Formula	Space group	System	Method	Result	measured
WCr2P3	P-6m2	Fe substituting for Cr, 1 in 8	PBEsol	lattice constant a 3.123 Å; lattice constant c 9.031 Å; mean distance from the doped site to its 6 nearest neighbours 2.291 Å; change in volume per atom -0.015 %	-
trigonal Si2CGe	P3m1	-	PBEsol	lattice constant a 3.383 Å; lattice constant c 18.02 Å	-
hexagonal MoSnS4	P-6m2	scandium-on-tin substitution (ScSn), -2% (0001) epitaxial strain, dopant fraction 1/4	PBE+D3(BJ)	lattice constant a 3.300 Å; lattice constant c 12.08 Å; mean distance from the doped site to its 6 nearest neighbours 2.512 Å; change in volume per atom 1.008 %	-
tetragonal GeSi7	I-42m	-	r2SCAN	lattice constant a 5.465 Å; lattice constant c 10.93 Å	-
monoclinic Sn3Au3PdIn	Pm	-	PBEsol	lattice constant a 5.436 Å; lattice constant b 4.321 Å; lattice constant c 14.67 Å; β of the conventional cell 91.85 °	-
orthorhombic MoSiO4	Cmmm	fluorine-on-oxygen substitution (FO) (next to 1 Si), doped with 25% fluorine	PBEsol	lattice constant a 6.418 Å; lattice constant b 6.986 Å; lattice constant c 2.628 Å; mean distance from the doped site to its nearest neighbour 2.056 Å; change in volume per atom 5.637 %	-
monoclinic Ti2ZrHfS8	Pm	copper-on-titanium substitution (CuTi) (site 1 of 2), 1-in-4 replacement	PBEsol	lattice constant a 6.431 Å; lattice constant b 3.700 Å; lattice constant c 9.785 Å; mean distance from the doped site to its 7 nearest neighbours 2.608 Å; change in volume per atom 0.799 %	-
tetragonal TaHfC2	P4/mmm	-	r2SCAN	lattice constant a 3.215 Å; lattice constant c 4.534 Å	-
trigonal W3NbS7Se	P3m1	arsenic-on-sulfur substitution (AsS) (site 1 of 7), 1-in-21 replacement	r²SCAN+D3(BJ)	lattice constant a 3.221 Å; lattice constant c 24.93 Å; mean distance from the doped site to its 3 nearest neighbours 2.614 Å; change in volume per atom 0.496 %	-
t-selenium	-	substitutional antimony impurity (SbSe), +1.6% equibiaxial strain parallel to (0001), Sb doping level 3.7%	PBEsol	lattice constant a 4.123 Å; lattice constant c 5.090 Å; mean distance from the doped site to its 2 nearest neighbours 2.671 Å; change in volume per atom 0.424 %	-
wurtzite cadmium sulfide	P63mc	-	r2SCAN	lattice constant a 4.171 Å; lattice constant c 6.778 Å	a = 4.135, c = 6.749 Å (wurtzite, 298 K)
rhombohedral NbTaLi2O6	R-3	tungsten-on-niobium substitution (WNb), 1-in-4 replacement	PBEsol	lattice constant a 5.167 Å; lattice constant c 13.73 Å; mean distance from the doped site to its 6 nearest neighbours 1.934 Å; change in volume per atom 0.056 %	-
VGe3	Pm-3n	Si substituting for Ge, 16.7% Si	PBEsol	lattice constant a 4.972 Å; mean distance from the doped site to its 14 nearest neighbours 2.887 Å; change in volume per atom -2.780 %	-
tungsten diselenide	-	arsenic-on-selenium substitution (AsSe) in a sheet, 1-in-24 replacement	PBEsol	lattice constant a 3.271 Å; height between the outermost atoms 3.450 Å; mean distance from the doped site to its 3 nearest neighbours 2.558 Å; change in area per atom -0.106 %	-
rhombohedral Ge9Si	R3m	phosphorus-on-silicon substitution (PSi), 1-in-4 replacement	PBEsol	lattice constant a 4.012 Å; lattice constant c 48.69 Å; mean distance from the doped site to its 4 nearest neighbours 2.444 Å; change in volume per atom 0.578 %	-
sulphotsumoite (Bi3Te2S)	-	oxygen-on-sulfur substitution (OS), 1-in-6 replacement	PBE+D3(BJ)	lattice constant a 4.309 Å; lattice constant c 22.80 Å; mean distance from the doped site to its 3 nearest neighbours 2.335 Å; change in volume per atom -1.746 %	-
Ge	Ia-3	-	LDA	lattice constant a 6.885 Å	a = 6.932 Å
orthorhombic calcium zirconium sulfide	Pnma	phosphorus-on-sulfur substitution (PS) (next to 2 Zr), 1-in-24 replacement	PBEsol	lattice constant a 8.062 Å; lattice constant b 3.710 Å; lattice constant c 13.93 Å; mean distance from the doped site to its 2 nearest neighbours 2.576 Å; change in volume per atom -0.467 %	-
chalcopyrite MgSiAs2	I-42d	-	r2SCAN	lattice constant a 5.911 Å; lattice constant c 10.70 Å	a = 5.908, c = 10.6 Å
MoSeTe	P-6m2	P substituting for Se, 1 in 8	PBE+D3(BJ)	lattice constant a 3.384 Å; lattice constant c 12.97 Å; mean distance from the doped site to its 3 nearest neighbours 2.431 Å; change in volume per atom -1.749 %	-
monoclinic Ta2ZrHfTe8	P2/m	niobium-on-tantalum substitution (NbTa) (site 2 of 2), 1-in-4 replacement	r²SCAN+D3(BJ)	lattice constant a 6.628 Å; lattice constant b 3.825 Å; lattice constant c 13.57 Å; mean distance from the doped site to its 6 nearest neighbours 2.824 Å; change in volume per atom -0.047 %	-
trigonal Ta2CN	P3m1	-3% biaxial strain in the (0001) plane	PBE	lattice constant a 3.166 Å; lattice constant c 6.070 Å	-
monoclinic Pd2BaPSb	Cm	-	PBEsol	lattice constant a 6.117 Å; lattice constant b 6.134 Å; lattice constant c 6.011 Å; density 7.405 g/cm³; mean distance to the nearest neighbour 2.678 Å; mean distance from Sb to its 5 nearest neighbours 2.716 Å	-
cubic HgGa	P213	-	PBE	lattice constant a 5.709 Å; density 9.651 g/cm³; mean distance to the nearest neighbour 2.975 Å; shortest distance between two atoms 2.975 Å	-